Calculated properties

PBE0 gives alpha-nickel sulphide (space group P63/mmc, no. 194) an elastic constant C33 of 186 GPa, an elastic constant C44 of 46.3 GPa and an elastic constant C66 of 56.0 GPa. optB88-vdW predicts that Ti3GeC2 MAX phase has a K0 of 178 GPa. As measured, it has a bulk modulus of 197 GPa (powder, diamond-anvil X-ray diffraction). B3LYP predicts that monoclinic LaSbS2Br2 (space group P21/c, no. 14) (remark: it relaxed far from the starting structure) has a calculated Eg of 3.62 eV. r2SCAN+rVV10 predicts that rock-salt MgS (space group Fm-3m) has a calculated minimum direct energy gap of 4.67 eV.